C2InSiZr4 (space group No. 187) by SevenNet-0 (machine-learned potential) (remark: without LO-TO splitting) => highest optical phonon frequency at Γ 476 cm^-1
Al2GaInPSb3 (space group No. 38) by PET-MAD-S 1.6 (machine-learned potential) (remark: without LO-TO splitting) => highest optical phonon frequency at Γ 349 cm^-1
3R-tantalum disulphide (space group No. 160), +1% biaxial strain in the (0001) plane by rev-vdW-DF2 (remark: without LO-TO splitting) => highest optical phonon frequency at Γ 398 cm^-1; vs lab value: unstrained TaS2 (2H, P63/mmc): highest zone-centre phonon = 400 cm⁻¹ (Raman spectroscopy)
Al5W (space group No. 155), +1.2% uniaxial strain along [1-100] by GGA-PBEsol (remark: without LO-TO splitting) => highest optical phonon frequency at Γ 405 cm^-1